vdW-DF gives Ta incorporated on the Nb sublattice (Ta(Nb)) in RbB2NbO6 [Pmn2_1] (site fraction 1/4) a theoretical largest gap near E_F of 3.312 eV and a theoretical energy gap between occupied and unoccupied states of 3.312 eV.
r2SCAN+rVV10 gives Te incorporated on the S sublattice (Te(S)) in potassium dithiomolybdate (K2MoO2S2) [C2/c] (site fraction 1/8) a theoretical largest gap near E_F of 1.778 eV and a theoretical energy gap between occupied and unoccupied states of 1.778 eV.
HSE06 gives a neutral N vacancy in a sheet of CuC3NH4I (40-atom cell) (remark: doubtful) a theoretical largest gap near E_F of 1.323 eV.
HSE06 predicts that Hf incorporated on the Ti sublattice (Hf(Ti)) in TiSi2C3 [P3m1] (site fraction 1/9) has a theoretical largest gap near E_F of 1.884 eV and a theoretical energy gap between occupied and unoccupied states of 1.884 eV.
M08-HX predicts that SrMg3SnN4 (strontium magnesium tin nitride) [Cm] has a theoretical largest gap near E_F of 4.763 eV and a theoretical energy gap between occupied and unoccupied states of 4.763 eV.
mBJ predicts that a neutral B vacancy (V(B)) in AlBN2 [P-4m2] (32 atoms/cell) (remark: doubtful: the cell, or its vacuum, may be too small for this result) has a theoretical largest gap near E_F of 0.743 eV and a theoretical energy gap between occupied and unoccupied states of 0.648 eV.
HSE06 predicts that InGa6As7 (indium gallium arsenide) [R3m] has a theoretical largest gap near E_F of 0.887 eV and a theoretical energy gap between occupied and unoccupied states of 0.887 eV.
HSE06 gives ordered KTa0.75Nb0.25O3 [R-3m] a theoretical largest gap near E_F of 3.341 eV and a theoretical energy gap between occupied and unoccupied states of 3.341 eV.
DD-r2SCANH predicts that YBiO2I2 [P4mm] has a theoretical largest gap near E_F of 3.182 eV and a theoretical energy gap between occupied and unoccupied states of 3.182 eV.
HSE06 gives Cu-site B (site 2 of 2) in enargite-type Cu3PSe4 (8.33% B-doped) a theoretical largest gap near E_F of 0.564 eV and a theoretical energy gap between occupied and unoccupied states of 0.331 eV. As measured, undoped Cu3PSe4 (Pmn21) has a band gap of 1.35 eV (optical band gap).
HSE06 predicts that a neutral Al interstitial (Al(i)) in Al2CaS2Se2 [Cccm] (56 atoms/cell) has a theoretical largest gap near E_F of 1.980 eV, a theoretical energy gap between occupied and unoccupied states of 1.415 eV, a net spin magnetisation per cell of 1 μ_B and a max. atomic spin moment m_s of 0.352 μ_B.
HSE06 gives MgAl2O4 spinel [Fd-3m] a theoretical largest gap near E_F of 7.210 eV and a theoretical energy gap between occupied and unoccupied states of 7.210 eV.